{"compound": "InP", "system": "-1.5% [111] uniaxial strain", "method": "SCAN", "volume [Å3/atom]": 25.3, "experimental value": "unstrained InP (F-43m): volume = 25.27 Å³/atom (diffraction)"}
{"compound": "rutile GeO2", "method": "DFT (LDA)", "calculated min. direct gap [eV]": 1.496, "experimental value": "band gap = 4.68 eV (rutile, 10 K, optical absorption)"}
{"compound": "ordered Mg0.5Zn0.5O", "space_group": "#122", "method": "DFT-PBEsol", "directional harmonic mean hole mass ⟨1/mh*⟩⁻¹ [m_0]": 0.974}
{"compound": "zinc-blende MgTe", "method": "DFT (LDA)", "compression modulus [GPa]": 39}
{"compound": "Cu3Au-type HfRh3", "method": "DFT-r2SCAN", "electronic DOS in a window of about ±0.2 eV centered on the Fermi energy [states/eV per atom]": 0.790, "average electron speed at the Fermi level [10⁵ m/s]": 4.703}
{"compound": "L12 ScAl3", "system": "biaxially strained by -3% in the (110) plane", "method": "DFT-PBEsol", "λe-ph": 0.189, "electron MFP at 300 K [nm]": 23.59}
{"compound": "InBPSb", "space_group": "R3m", "method": "vdW-DF-C09", "lowest optical phonon frequency at Γ (imaginary shown as negative) [1/cm]": 59.53}
{"compound": "ZrSiC2", "space_group": "#160", "system": "+2.25% [0001] uniaxial strain", "method": "mBJ", "me* [m_0]": 0.54}
{"compound": "ordered Na1.5Li1.5Sb", "space_group": "#187", "method": "DFT-PBEsol", "ΔHf [eV/atom]": -0.47}
{"compound": "Zr3Si", "space_group": "#221", "method": "DFT-r2SCAN", "ΔHf [eV/atom]": -0.38, "experimental value": "Zr3Si (P42/n): formation enthalpy = -52 kcal/mol (single crystal, 298.15 K)"}
{"compound": "rock-salt CaSe", "space_group": "#225", "system": "biaxially strained by +1.2% in the (001) plane", "method": "PBE+D3", "strain energy Es [meV/atom]": 2.693, "mean in-plane stress (negative in compression) [GPa]": 1.400}
{"compound": "YGaN2", "space_group": "P-4m2", "system": "-0.75% biaxial strain in the (110) plane", "method": "PW91", "calculated electronic band gap [eV]": 0.38}